MgFe2PdO6 (space group R3) / r2SCAN+U / largest atomic magnetic moment: 3.92 Bohr magnetons / saturation magnetization: 0.00 T / energy of the lowest non-ferromagnetic order relative to the ferromagnetic state: -19 meV per magnetic atom
Ag2 F7 Zr1 (space group P2₁/c, No. 14) / r2SCAN+rVV10 / largest atomic magnetic moment: 0.47 Bohr magnetons / saturation magnetization: 0.09 T / energy of the lowest non-ferromagnetic order relative to the ferromagnetic state: 10 meV per magnetic atom
Mg4 Zr3 (space group I4/mmm, No. 139) / r2SCAN+rVV10 (remark: the magnetic order is undecided) / largest atomic magnetic moment: 0.54 Bohr magnetons / saturation magnetization: 0.07 T / absolute value of the spin polarization at E_F: 2 % / energy of the lowest non-ferromagnetic order relative to the ferromagnetic state: 2 meV per magnetic atom
Co2 Hf2 In5 Zr2 (space group P2/m, No. 10) / DFT-r2SCAN / largest atomic magnetic moment: 1.01 Bohr magnetons / saturation magnetization: 0.00 T / absolute value of the spin polarization at E_F: 0.00 % / energy of the lowest non-ferromagnetic order relative to the ferromagnetic state: -32 meV per magnetic atom
Hf6RuMo11O48 (space group Cm) / r2SCAN+rVV10 (remark: the magnetic order is undecided) / largest atomic magnetic moment: 0.76 Bohr magnetons / saturation magnetization: 0.02 T / energy of the lowest non-ferromagnetic order relative to the ferromagnetic state: 0.0 meV per magnetic atom
Ca1 Ni7 O12 (space group Im-3, No. 204) / DFT-r2SCAN / largest atomic magnetic moment: 0.86 Bohr magnetons / saturation magnetization: 0.39 T / absolute value of the spin polarization at E_F: 100 % / energy of the lowest non-ferromagnetic order relative to the ferromagnetic state: 7 meV per magnetic atom
Ba3 Mn1 O5 (space group I4/mcm, No. 140) / r2SCAN+U / largest atomic magnetic moment: 2.36 Bohr magnetons / saturation magnetization: 0.00 T / energy of the lowest non-ferromagnetic order relative to the ferromagnetic state: -3 meV per magnetic atom
Ca1 F5 Mn1 (space group C2/c, No. 15) / r2SCAN+U / largest atomic magnetic moment: 3.25 Bohr magnetons / saturation magnetization: 0.00 T / energy of the lowest non-ferromagnetic order relative to the ferromagnetic state: -20 meV per magnetic atom
Gd2 O15 W4 (space group P2₁/c, No. 14) / DFT-r2SCAN (remark: the magnetic order is undecided) / largest atomic magnetic moment: 6.87 Bohr magnetons / saturation magnetization: 0.00 T / energy of the lowest non-ferromagnetic order relative to the ferromagnetic state: 0.0 meV per magnetic atom
La5V2O12 (space group C2) / r2SCAN+U (remark: the magnetic order is undecided) / largest atomic magnetic moment: 0.75 Bohr magnetons / saturation magnetization: 0.04 T / energy of the lowest non-ferromagnetic order relative to the ferromagnetic state: 0.0 meV per magnetic atom
CaScAs (space group I4/mmm) / DFT-PBEsol / largest atomic magnetic moment: 0.34 Bohr magnetons / saturation magnetization: 0.10 T / absolute value of the spin polarization at E_F: 38 % / energy of the lowest non-ferromagnetic order relative to the ferromagnetic state: 4 meV per magnetic atom
Ca2 Ir3 Mn1 (space group R-3m, No. 166) / DFT-r2SCAN / largest atomic magnetic moment: 3.61 Bohr magnetons / saturation magnetization: 0.00 T / absolute value of the spin polarization at E_F: 0.00 % / energy of the lowest non-ferromagnetic order relative to the ferromagnetic state: -38 meV per magnetic atom
Ge3 Mn5 (space group P6₃/mcm, No. 193) / DFT-r2SCAN / largest atomic magnetic moment: 3.45 Bohr magnetons / saturation magnetization: 1.60 T / absolute value of the spin polarization at E_F: 8 % / energy of the lowest non-ferromagnetic order relative to the ferromagnetic state: 14 meV per magnetic atom [measured: ordered moment 3.32 μB (for Mn, roughly, the larger of two Mn sites, at 5 K, by neutron diffraction, on a powder), saturation magnetisation 1.24 T]
Al1 Au1 Zr1 (space group Pnma, No. 62) / DFT-r2SCAN / largest atomic magnetic moment: 0.29 Bohr magnetons / saturation magnetization: 0.11 T / absolute value of the spin polarization at E_F: 20 % / energy of the lowest non-ferromagnetic order relative to the ferromagnetic state: 13 meV per magnetic atom
Cu5 O10 V2 (space group P2₁/c, No. 14) / r2SCAN+U / largest atomic magnetic moment: 0.65 Bohr magnetons / saturation magnetization: 0.00 T / energy of the lowest non-ferromagnetic order relative to the ferromagnetic state: -16 meV per magnetic atom
Ba4 Ir6 O19 (space group I23, No. 197) / DFT-r2SCAN / largest atomic magnetic moment: 0.43 Bohr magnetons / saturation magnetization: 0.00 T / absolute value of the spin polarization at E_F: 0.00 % / energy of the lowest non-ferromagnetic order relative to the ferromagnetic state: -8 meV per magnetic atom
B16 Ni8 O48 Si1 Sn7 (space group R-3, No. 148) / r2SCAN+U (remark: the magnetic order is undecided) / largest atomic magnetic moment: 1.74 Bohr magnetons / saturation magnetization: 0.00 T / energy of the lowest non-ferromagnetic order relative to the ferromagnetic state: 0.0 meV per magnetic atom
Ca16 La1 O48 Zr15 (space group P-1, No. 2) / r2SCAN0 (remark: the magnetic order is undecided) / largest atomic magnetic moment: 0.41 Bohr magnetons / saturation magnetization: 0.01 T
Bi1 O28 Si8 Ti7 (space group C2, No. 5) / DFT-HSE06 (remark: the magnetic order is undecided) / largest atomic magnetic moment: 0.74 Bohr magnetons / saturation magnetization: 0.02 T / energy of the lowest non-ferromagnetic order relative to the ferromagnetic state: -9 meV per magnetic atom
Hg11 Mg4 Mn1 Se16 (space group I-42m, No. 121) / r2SCAN+rVV10 (remark: the magnetic order is undecided) / largest atomic magnetic moment: 4.28 Bohr magnetons / saturation magnetization: 0.07 T / energy of the lowest non-ferromagnetic order relative to the ferromagnetic state: -1 meV per magnetic atom
Bi1 Mo1 O4 (space group Pnna, No. 52) / DFT-r2SCAN (remark: the magnetic order is undecided) / largest atomic magnetic moment: 0.48 Bohr magnetons / saturation magnetization: 0.13 T / absolute value of the spin polarization at E_F: 79 % / energy of the lowest non-ferromagnetic order relative to the ferromagnetic state: 3 meV per magnetic atom
Cr1 Mo8 (space group I4/mmm, No. 139) / r2SCAN+rVV10 / largest atomic magnetic moment: 1.22 Bohr magnetons / saturation magnetization: 0.00 T / absolute value of the spin polarization at E_F: 0.00 % / energy of the lowest non-ferromagnetic order relative to the ferromagnetic state: -30 meV per magnetic atom
Cu1 Mn1 O4 V1 (space group Cmcm, No. 63) / r2SCAN+U+rVV10 / largest atomic magnetic moment: 4.18 Bohr magnetons / saturation magnetization: 0.00 T / energy of the lowest non-ferromagnetic order relative to the ferromagnetic state: -7 meV per magnetic atom
Cu1 In1 Mn1 Se3 (space group Cm, No. 8) / r2SCAN+rVV10 / largest atomic magnetic moment: 4.21 Bohr magnetons / saturation magnetization: 0.00 T / energy of the lowest non-ferromagnetic order relative to the ferromagnetic state: -43 meV per magnetic atom
Hf2 Mn1 (space group Fd-3m, No. 227) / DFT-r2SCAN / largest atomic magnetic moment: 3.02 Bohr magnetons / saturation magnetization: 0.00 T / absolute value of the spin polarization at E_F: 0.00 % / energy of the lowest non-ferromagnetic order relative to the ferromagnetic state: -119 meV per magnetic atom
Ag1 Cr1 P2 Se6 (space group C2, No. 5) / r2SCAN+rVV10 (remark: the magnetic order is undecided) / largest atomic magnetic moment: 2.91 Bohr magnetons / saturation magnetization: 0.15 T / energy of the lowest non-ferromagnetic order relative to the ferromagnetic state: 0.0 meV per magnetic atom
Fe2 O5 Ti1 (space group C2/c, No. 15) / r2SCAN+U / largest atomic magnetic moment: 3.84 Bohr magnetons / saturation magnetization: 0.00 T / energy of the lowest non-ferromagnetic order relative to the ferromagnetic state: -151 meV per magnetic atom
Mn1 Pt2 Si1 (space group Cmcm, No. 63) / DFT-r2SCAN (remark: the magnetic order is undecided) / largest atomic magnetic moment: 4.09 Bohr magnetons / saturation magnetization: 0.82 T / absolute value of the spin polarization at E_F: 25 % / energy of the lowest non-ferromagnetic order relative to the ferromagnetic state: 0.0 meV per magnetic atom
Dy1 Mn2 O6 (space group P-31m, No. 162) / DFT-r2SCAN (remark: 4f moments left out) / largest atomic magnetic moment: 2.29 Bohr magnetons / saturation magnetization: 0.58 T / absolute value of the spin polarization at E_F: 100 % / energy of the lowest non-ferromagnetic order relative to the ferromagnetic state: 13 meV per magnetic atom
Sc7Ag2Te2 (space group Imm2) / r2SCAN+rVV10 / largest atomic magnetic moment: 0.27 Bohr magnetons / saturation magnetization: 0.11 T / absolute value of the spin polarization at E_F: 15 % / energy of the lowest non-ferromagnetic order relative to the ferromagnetic state: 9 meV per magnetic atom
TiVGaN (space group P63mc) / DFT-r2SCAN / largest atomic magnetic moment: 0.84 Bohr magnetons / saturation magnetization: 0.00 T / absolute value of the spin polarization at E_F: 0.00 % / energy of the lowest non-ferromagnetic order relative to the ferromagnetic state: -36 meV per magnetic atom
W3Fe2Si3 (space group P63/mcm) / DFT-r2SCAN (remark: the magnetic order is undecided) / largest atomic magnetic moment: 2.20 Bohr magnetons / saturation magnetization: 0.48 T / absolute value of the spin polarization at E_F: 59 % / energy of the lowest non-ferromagnetic order relative to the ferromagnetic state: 2 meV per magnetic atom